DFT results

We ran MACE-MPA-0 (machine-learned potential) on PbAs2O6 (No. 162) (on the lattice of HgAs2O6) and found that its modulus of rigidity (Hill average) is 67.00 GPa, its aggregate Young's modulus Y (VRH) is 177.4 GPa, its elastic modulus C11 is 315.6 GPa, its elastic modulus C12 is 142.7 GPa, its elastic modulus C13 is 118.1 GPa and its elastic modulus C33 is 188.3 GPa.
We ran PET-MAD-S 1.6 (machine-learned potential) on Mg2CdZnS4 (No. 121) and found that its modulus of rigidity (Hill average) is 22.33 GPa, its aggregate Young's modulus Y (VRH) is 59.97 GPa, its elastic modulus C11 is 81.38 GPa, its elastic modulus C12 is 55.41 GPa, its elastic modulus C13 is 55.03 GPa and its elastic modulus C33 is 77.81 GPa.
We ran SevenNet-l3i5 (machine-learned potential) on MgGaCH (No. 123) and found that its modulus of rigidity (Hill average) is 37.01 GPa, its aggregate Young's modulus Y (VRH) is 101.7 GPa, its elastic modulus C11 is 232.5 GPa, its elastic modulus C12 is 79.94 GPa, its elastic modulus C13 is 94.56 GPa and its elastic modulus C33 is 207.5 GPa.
When NaMgBi (No. 129) is calculated with AM05, the modulus of rigidity (Hill average) is 13.09 GPa, the aggregate Young's modulus Y (VRH) is 33.21 GPa, the elastic modulus C11 is 57.02 GPa, the elastic modulus C12 is 6.30 GPa, the elastic modulus C13 is 11.70 GPa and the elastic modulus C33 is 42.51 GPa.
When Sn4SSe2Te (No. 47) is calculated with DFT-LDA, the modulus of rigidity (Hill average) is 28.32 GPa, the aggregate Young's modulus Y (VRH) is 73.12 GPa, the Poisson's ratio from the Hill-averaged bulk and shear moduli is 0.291, the longitudinal wave velocity of the polycrystalline aggregate is 3.906 km s⁻¹, the transverse acoustic velocity vT in polycrystalline form is 2.120 km s⁻¹ and the θD from the mean sound velocity is 237.4 K.
When NbNBr (Cmmm) is calculated with PET-OMat-S (machine-learned potential), the modulus of rigidity (Hill average) is 56.43 GPa and the aggregate Young's modulus Y (VRH) is 145.7 GPa.
When Cu2ScAlO4 (P-3m1) is calculated with SevenNet-l3i5+D3(BJ) (machine-learned potential), the modulus of rigidity (Hill average) is 50.47 GPa, the aggregate Young's modulus Y (VRH) is 136.7 GPa, the elastic modulus C11 is 210.8 GPa, the elastic modulus C12 is 85.93 GPa, the elastic modulus C13 is 104.3 GPa and the elastic modulus C33 is 500.4 GPa.
When GaN (No. 194) (at 10 GPa) is calculated with GFN1-xTB (tight binding), the modulus of rigidity (Hill average) is 45.66 GPa, the aggregate Young's modulus Y (VRH) is 123.6 GPa, the elastic modulus C11 is 252.8 GPa, the elastic modulus C12 is 145.6 GPa, the elastic modulus C13 is 81.57 GPa and the elastic modulus C33 is 183.2 GPa. Measurements on GaN (P63mc) at ambient pressure find a shear modulus of 118 GPa. Measurements on GaN (hexagonal, P63mc) at ambient pressure find a Young's modulus of 305 GPa (Voigt average of measured single-crystal stiffnesses).
We ran SevenNet-0 (machine-learned potential) on ZnIn4SiN6 (No. 8) and found that its modulus of rigidity (Hill average) is 55.82 GPa and its aggregate Young's modulus Y (VRH) is 146.8 GPa.
We ran SevenNet-l3i5 (machine-learned potential) on MgInCH (No. 123) and found that its modulus of rigidity (Hill average) is 32.04 GPa, its aggregate Young's modulus Y (VRH) is 83.35 GPa, its elastic modulus C11 is 121.9 GPa, its elastic modulus C12 is 7.53 GPa, its elastic modulus C13 is 52.50 GPa and its elastic modulus C33 is 211.0 GPa.
When Ag12Sn3Sb (No. 25) is calculated with PET-OMat-S (machine-learned potential), the modulus of rigidity (Hill average) is 16.82 GPa and the aggregate Young's modulus Y (VRH) is 46.89 GPa.
When LuPd3 (Pm-3m) is calculated with PET-MAD-S 1.6 (machine-learned potential), the modulus of rigidity (Hill average) is 53.39 GPa, the aggregate Young's modulus Y (VRH) is 140.4 GPa, the elastic modulus C11 is 185.2 GPa, the elastic modulus C12 is 96.61 GPa, the elastic modulus C44 is 60.47 GPa and the Poisson's ratio from the Hill-averaged bulk and shear moduli is 0.315.
We ran DFT-LDA on Ga3PAs2 (P3m1) and found that its modulus of rigidity (Hill average) is 48.74 GPa, its aggregate Young's modulus Y (VRH) is 121.3 GPa, its elastic modulus C11 is 152.6 GPa, its elastic modulus C12 is 46.99 GPa and its elastic modulus C13 is 37.78 GPa.
We ran PET-MAD-S 1.6 (machine-learned potential) on TaTiRe2 (No. 10) and found that its modulus of rigidity (Hill average) is 81.88 GPa, its aggregate Young's modulus Y (VRH) is 215.6 GPa, its Poisson's ratio from the Hill-averaged bulk and shear moduli is 0.317, its longitudinal wave velocity of the polycrystalline aggregate is 4.378 km s⁻¹, its transverse acoustic velocity vT in polycrystalline form is 2.268 km s⁻¹ and its θD from the mean sound velocity is 302.0 K.
We ran PET-MAD-S 1.6 (machine-learned potential) on LiCu3Sn2 (P-3m1) and found that its modulus of rigidity (Hill average) is 18.64 GPa, its aggregate Young's modulus Y (VRH) is 51.41 GPa, its elastic modulus C11 is 86.71 GPa, its elastic modulus C12 is 68.07 GPa, its elastic modulus C13 is 47.66 GPa and its elastic modulus C33 is 140.5 GPa.
We ran MACE-MPA-0 (machine-learned potential) on ScInGa2O6 (No. 146) and found that its modulus of rigidity (Hill average) is 74.50 GPa, its aggregate Young's modulus Y (VRH) is 196.0 GPa, its elastic modulus C11 is 299.3 GPa, its elastic modulus C12 is 145.9 GPa, its elastic modulus C13 is 113.2 GPa and its elastic modulus C33 is 262.1 GPa.
We ran GGA-PBEsol on wurtzite SiGe and found that its modulus of rigidity (Hill average) is 57.03 GPa, its aggregate Young's modulus Y (VRH) is 138.7 GPa, its energy relative to the P3m1 phase is -0.43 meV/atom, its Poisson's ratio from the Hill-averaged bulk and shear moduli is 0.216 and its calculated Vickers hardness (empirical relation) is 8.611 GPa.
When GaIn5P3As3 (No. 156) is calculated with GGA-PBEsol, the modulus of rigidity (Hill average) is 29.96 GPa, the aggregate Young's modulus Y (VRH) is 77.34 GPa, the elastic modulus C11 is 104.2 GPa, the elastic modulus C12 is 45.63 GPa, the elastic modulus C13 is 32.72 GPa and the elastic modulus C33 is 123.7 GPa.
When InTe (No. 194) is calculated with r2SCAN+D3(BJ), the modulus of rigidity (Hill average) is 12.82 GPa, the aggregate Young's modulus Y (VRH) is 32.41 GPa, the elastic modulus C11 is 54.84 GPa, the elastic modulus C12 is 17.46 GPa and the elastic modulus C13 is 9.00 GPa.
When zinc-blende HgSe (F-43m) is calculated with Stillinger-Weber (force field), the modulus of rigidity (Hill average) is 18.81 GPa, the aggregate Young's modulus Y (VRH) is 50.32 GPa, the elastic modulus C11 is 70.47 GPa, the elastic modulus C12 is 42.16 GPa and the elastic modulus C44 is 22.76 GPa. When it is measured, the shear modulus is 14.8 GPa (isotropic average of measured elastic constants), the C11 is 69 GPa (0 K, 10 MHz ultrasonic pulse-echo), the C12 is 43.1 GPa (single crystal, 298 K) and the C44 is 22 GPa (single crystal, 298 K).
We ran PET-OMat-S (machine-learned potential) on Ti4S5TeSe2 (No. 8) and found that its modulus of rigidity (Hill average) is 21.63 GPa, its aggregate Young's modulus Y (VRH) is 55.20 GPa, its Poisson's ratio from the Hill-averaged bulk and shear moduli is 0.276, its longitudinal wave velocity of the polycrystalline aggregate is 4.144 km s⁻¹, its transverse acoustic velocity vT in polycrystalline form is 2.304 km s⁻¹ and its θD from the mean sound velocity is 274.1 K.
When SnGe10Si (No. 6) is calculated with PET-OMAD-S (machine-learned potential), the modulus of rigidity (Hill average) is 35.51 GPa, the aggregate Young's modulus Y (VRH) is 89.36 GPa, the Poisson's ratio from the Hill-averaged bulk and shear moduli is 0.258, the calculated Vickers hardness (empirical relation) is 5.362 GPa, the longitudinal wave velocity of the polycrystalline aggregate is 4.597 km s⁻¹ and the transverse acoustic velocity vT in polycrystalline form is 2.624 km s⁻¹.
We ran GFN1-xTB (tight binding) on Sn (No. 139) and found that its modulus of rigidity (Hill average) is 11.75 GPa, its aggregate Young's modulus Y (VRH) is 32.81 GPa, its elastic modulus C11 is 62.12 GPa, its elastic modulus C12 is 43.05 GPa, its elastic modulus C13 is 45.88 GPa and its elastic modulus C33 is 88.39 GPa. In the lab, Sn (body-centred tetragonal, I41/amd) shows a shear modulus of 19 GPa and a Young's modulus of 55 GPa.
We ran PET-OMAD-S+D3(BJ) (machine-learned potential) on ZrPtS4 (No. 13) and found that its modulus of rigidity (Hill average) is 22.11 GPa, its aggregate Young's modulus Y (VRH) is 57.59 GPa and its Poisson's ratio from the Hill-averaged bulk and shear moduli is 0.302.
When B2NP (No. 187) is calculated with rev-vdW-DF2 (remark: doubtful), the modulus of rigidity (Hill average) is 43.70 GPa, the aggregate Young's modulus Y (VRH) is 113.0 GPa, the elastic modulus C11 is 438.1 GPa, the elastic modulus C12 is 229.1 GPa, the elastic modulus C13 is 0.23 GPa and the elastic modulus C33 is 33.14 GPa.
When Rh3Si2Se2 (No. 166) is calculated with SevenNet-l3i5 (machine-learned potential), the modulus of rigidity (Hill average) is 52.43 GPa, the aggregate Young's modulus Y (VRH) is 137.2 GPa, the elastic modulus C11 is 161.2 GPa, the elastic modulus C12 is 66.34 GPa, the elastic modulus C13 is 68.87 GPa and the elastic modulus C33 is 434.4 GPa.
When TiSiO4 (I41md) is calculated with MACE-MPA-0 (machine-learned potential), the modulus of rigidity (Hill average) is 140.8 GPa, the aggregate Young's modulus Y (VRH) is 354.4 GPa, the elastic modulus C11 is 466.0 GPa, the elastic modulus C12 is 33.47 GPa, the elastic modulus C13 is 173.9 GPa and the elastic modulus C33 is 565.5 GPa.
We ran MACE-MPA-0 (machine-learned potential) on NbIr3 (No. 221) and found that its modulus of rigidity (Hill average) is 202.3 GPa, its aggregate Young's modulus Y (VRH) is 514.5 GPa, its elastic modulus C11 is 607.5 GPa, its elastic modulus C12 is 259.0 GPa, its elastic modulus C44 is 223.5 GPa and its Poisson's ratio from the Hill-averaged bulk and shear moduli is 0.271.
When Ga2InN3 (Immm) is calculated with SevenNet-0+D3(BJ) (machine-learned potential), the modulus of rigidity (Hill average) is 89.77 GPa, the aggregate Young's modulus Y (VRH) is 235.0 GPa, the Poisson's ratio from the Hill-averaged bulk and shear moduli is 0.309, the longitudinal wave velocity of the polycrystalline aggregate is 6.534 km s⁻¹, the transverse acoustic velocity vT in polycrystalline form is 3.437 km s⁻¹ and the θD from the mean sound velocity is 517.8 K.
When Pb2CGe (No. 115) is calculated with MACE-MPA-0 (machine-learned potential), the modulus of rigidity (Hill average) is 17.26 GPa, the aggregate Young's modulus Y (VRH) is 46.84 GPa, the elastic modulus C11 is 85.39 GPa, the elastic modulus C12 is 34.15 GPa, the elastic modulus C13 is 47.55 GPa and the elastic modulus C33 is 63.03 GPa.
When Cs2TaNbO6 (No. 123) is calculated with r²SCAN, the modulus of rigidity (Hill average) is 127.2 GPa, the aggregate Young's modulus Y (VRH) is 311.4 GPa, the elastic modulus C11 is 366.2 GPa, the elastic modulus C12 is 99.70 GPa and the elastic modulus C13 is 99.53 GPa.
When HfTa2N3 (No. 164) is calculated with MACE-MPA-0 (machine-learned potential), the modulus of rigidity (Hill average) is 63.54 GPa, the aggregate Young's modulus Y (VRH) is 178.2 GPa, the elastic modulus C11 is 398.1 GPa, the elastic modulus C12 is 281.0 GPa, the elastic modulus C13 is 259.5 GPa and the elastic modulus C33 is 354.6 GPa.